Calculated properties

With PBEsol+SOC, we obtain for HgSnN2 [I-42d] an incompressibility of 128 GPa.
With PET-OMAD-S (machine-learned potential), we obtain for In3PAsSb [C2221] a formation energy per atom of -0.14 eV/atom.
Calculations on PuCl3 [P63/m] (+4.5% equibiaxial strain in (0001), other strain components zero) with BLYP+U (remark: doubtful) yield a density of states within about 0.2 eV of the Fermi energy of 1.149 states/eV per atom and a spin polarisation near the Fermi level of 100 %.
With rVV10, we obtain for TeOH2 [Pca21] a mass per unit volume of 4.498 g/cm³, an average distance from each atom to its closest neighbor of 1.787 Å, a unit cell dimension a of 4.908 Å, a lattice parameter b of 6.656 Å, a c lattice constant of 6.583 Å and a d_avg (H site to first-shell neighbours) of 1.744 Å.
With MACE-MPA-0 (machine-learned potential), we obtain for TlSe-type In0.5Ga0.5Te (under 4 GPa) (remark: without LO-TO splitting) a highest-frequency Γ mode without LO–TO splitting of 219 cm-1.
With r2SCAN, we obtain for Ba2PbO4 [Pbam] a volume of 17.9 A^3/atom. In the lab, Ba2PbO4 (I4/mmm) shows a volume of 17.44 Å³/atom (diffraction).
With PBEsol, we obtain for AlBN2 [R3m] a lowest Γ-point phonon frequency excluding acoustic modes (imaginary reported as negative) of 152.7 cm-1, an orientation-averaged phonon thermal conductivity at room temperature of 44.01 W m⁻¹ K⁻¹, a lattice thermal conductivity perpendicular to the c axis at room temperature of 48.76 W m⁻¹ K⁻¹ and an isotopically pure lattice thermal conductivity κ_pure at room temperature, averaged over x, y and z of 44.75 W m⁻¹ K⁻¹.
Calculations on ordered MgSe0.5Te0.5 [P3m1] with r2SCAN yield a volume of 29.9 A^3/atom.
With r2SCAN, we obtain for Na2CrOCl5 [Cm] (remark: doubtful) an electron effective mass of 8.46 m_e.
Calculations on Al3As2Sb [P3m1] with PBEsol yield a formation energy per atom of -0.29 eV/atom.
Calculations on Ti2MoC [C2/m] (using the Ti2NbC cell parameters) with MACE-MPA-0 (machine-learned potential) (remark: without LO-TO splitting) yield a highest-frequency Γ mode without LO–TO splitting of 560 cm-1.
With HSE06, we obtain for SrZrPd2 [P4/mmm] (-1.5% equibiaxial strain in (001), other strain components zero) a computed E_gap of 0.00 eV.
With SOGGA, we obtain for ordered SrSn2Te2.5S0.5 [C2/m] (remark: doubtful: the cells may differ in a second way, such as a distortion that only some of them made, so their differences needn't come from the stated change) an ε∞ (isotropic average) of 23.39.
With PBEsol, we obtain for LaMg2Cu2 [I4/mmm] a lowest Γ-point phonon frequency excluding acoustic modes (imaginary reported as negative) of 101.7 cm-1.
Calculations on HgZn2SSe2 [P3m1] with Hartree-Fock yield a volume of 25.8 A^3/atom.
Calculations on KSbO2 [C2/c] with DD-RSH-CAM yield a computed E_gap of 4.08 eV.